{"compound": "In6N2P2SbAs", "space_group": "No. 1", "method": "HSE06 hybrid DFT", "N(E) within ~0.4 eV of E_F [states/eV per atom]": 0.038}
{"compound": "GaZn2Ag", "space_group": "No. 160", "method": "HSE06 hybrid DFT", "volume per atom [Å^3/atom]": 16.5}
{"compound": "Mo3TiN4", "space_group": "No. 187", "method": "PET-OMAD-S (machine-learned potential)", "bulk elastic modulus [GPa]": 317}
{"compound": "Sn3CuAu4", "space_group": "No. 25", "method": "r2SCAN meta-GGA", "volume per atom [Å^3/atom]": 21.4}
{"compound": "Er2SbO2", "space_group": "No. 139", "method": "DFT (PBEsol)", "density [g cm⁻³]": 8.520, "⟨d_NN⟩ [Å]": 2.446, "length of lattice vector a [Å]": 3.753, "cell length c [Å]": 13.52, "mean distance d_avg of the 4 nearest atoms from the Er site [Å]": 2.187, "experimental value": "a = 3.815 Å (single crystal, 293 K, single-crystal X-ray diffraction)"}
{"compound": "ZnBiAsSe", "space_group": "R3m", "system": "on the lattice of ZnInAsSe", "method": "DFT (PBEsol)", "remark": "without LO-TO splitting", "highest Γ-point phonon frequency [cm-1]": 235}
{"compound": "YCuOTe", "space_group": "P4/nmm", "method": "r²SCAN+D3(BJ)-ATM", "wavenumber of the lowest-lying optical phonon at the Brillouin zone centre (negative if imaginary) [cm-1]": 53.34, "mean high-frequency relative permittivity": 7.975, "isotropically averaged refractive index n(λ → ∞)": 2.824, "birefringence (n_e − n_o)": -0.194}
{"compound": "Sn2Ni2ScLa", "space_group": "No. 164", "method": "HISS", "stiffness matrix element C33 [GPa]": 146.2, "stiffness matrix element C44 [GPa]": 50.59, "Poisson's ratio from the Hill-averaged bulk and shear moduli": 0.269, "isotropic aggregate V_P [km/s]": 4.794, "isotropic aggregate V_S [km/s]": 2.696, "θ_D from the mean sound velocity [K]": 325.0}
{"compound": "α-SnS", "space_group": "No. 62", "method": "r2SCAN meta-GGA", "remark": "without LO-TO splitting", "highest Γ-point phonon frequency [cm-1]": 294}
{"compound": "Al4GaN5", "space_group": "No. 87", "method": "r2SCAN meta-GGA", "calculated bandgap energy [eV]": 4.09}
{"compound": "BaSrB2O5", "space_group": "P1", "method": "DFT (PBEsol)", "bulk elastic modulus [GPa]": 70}
{"compound": "Rh3Ta4", "space_group": "No. 191", "method": "r2SCAN meta-GGA", "N(E) within ~0.2 eV of E_F [states/eV per atom]": 0.689}
{"compound": "Hg3SSe2", "space_group": "No. 119", "method": "DFT-LDA", "heat of formation [eV/atom]": -0.22}
{"compound": "RbBa2TaO5", "space_group": "Immm", "method": "r2SCAN meta-GGA", "remark": "doubtful", "directionally averaged hole effective mass (harmonic mean) [m_e]": 3.409}
{"compound": "PtTi3S3Se5", "space_group": "No. 156", "method": "vdW-DF2", "N(E) within ~0.4 eV of E_F [states/eV per atom]": 0.412}
{"compound": "Mo4NbTa", "space_group": "No. 164", "method": "GAM", "calculated bandgap energy [eV]": 0.00}
{"compound": "β-AlNi", "system": "[110], [001] shear strain component = +1.5%", "method": "DFT-LDA", "remark": "without LO-TO splitting", "highest Γ-point phonon frequency [cm-1]": 323}
{"compound": "Cd3MgSeTe3", "space_group": "No. 8", "method": "DFT (PBEsol)", "CBM effective mass [m_e]": 0.08}
{"compound": "CdMgSSe", "space_group": "No. 156", "system": "+1% biaxial strain parallel to (0001)", "method": "DFT (PBEsol)", "wavenumber of the lowest-lying optical phonon at the Brillouin zone centre (negative if imaginary) [cm-1]": 27.40}
{"compound": "ZnRu2Y2", "space_group": "No. 71", "method": "PET-MAD-S 1.6 (machine-learned potential)", "wavenumber of the lowest-lying optical phonon at the Brillouin zone centre (negative if imaginary) [cm-1]": 86.59}
{"compound": "Ga4NAs3", "space_group": "No. 38", "method": "WC", "calculated bandgap energy [eV]": 0.00}
{"compound": "hexagonal close-packed Ir", "method": "r2SCAN meta-GGA", "remark": "doubtful", "Fermi-surface average of v_F [10⁵ m/s]": 5.389}
{"compound": "Pt2Mn", "space_group": "No. 71", "method": "HSE06 hybrid DFT", "remark": "not the ground state", "heat of formation [eV/atom]": -0.53}
{"compound": "AgSbSe2S", "space_group": "No. 36", "method": "mBEEF", "remark": "doubtful: the cell and its end members may not have kept one structure", "formation energy referenced to the Cmcm phases of AgSbSe3 and AgSbS3 [meV atom⁻¹]": 10.02}
{"compound": "PbHgSSe", "space_group": "P3m1", "method": "r2SCAN meta-GGA", "heat of formation [eV/atom]": -0.42}
{"compound": "V2TaN", "space_group": "No. 12", "method": "PET-OMat-S (machine-learned potential)", "bulk elastic modulus [GPa]": 227}
{"compound": "Pd5LaP", "space_group": "No. 123", "method": "BEEF-vdW", "heat of formation [eV/atom]": -0.65}
{"compound": "Au2CuSbSe4", "space_group": "I-42m", "system": "at 1 GPa", "method": "r2SCAN meta-GGA", "remark": "without LO-TO splitting", "highest Γ-point phonon frequency [cm-1]": 192}
{"compound": "AuLaNaSb", "space_group": "No. 216", "system": "constrained to the NaLaAuBi lattice", "method": "HSEsol", "calculated E_g^dir [eV]": 0.662}
{"compound": "BeGa2SiN4", "space_group": "I-42m", "method": "DFT (PBEsol)", "wavenumber of the lowest-lying optical phonon at the Brillouin zone centre (negative if imaginary) [cm-1]": 217.7, "mean high-frequency relative permittivity": 5.170, "average lattice thermal conductivity at 300 K [W/(m·K)]": 87.39, "κ_ph(300 K) perpendicular to the c axis [W/(m·K)]": 89.39, "lattice thermal conductivity (κ_xx + κ_yy + κ_zz)/3 at 300 K with one isotope per element [W/(m·K)]": 95.57, "isotropically averaged refractive index n(λ → ∞)": 2.274}
{"compound": "Al3PdTi2", "space_group": "No. 166", "method": "MACE-MPA-0 (machine-learned potential)", "remark": "without LO-TO splitting", "highest Γ-point phonon frequency [cm-1]": 450}
{"compound": "Al4Ga2P3Sb3", "space_group": "No. 156", "method": "PET-MAD-S 1.6 (machine-learned potential)", "remark": "without LO-TO splitting", "highest Γ-point phonon frequency [cm-1]": 435}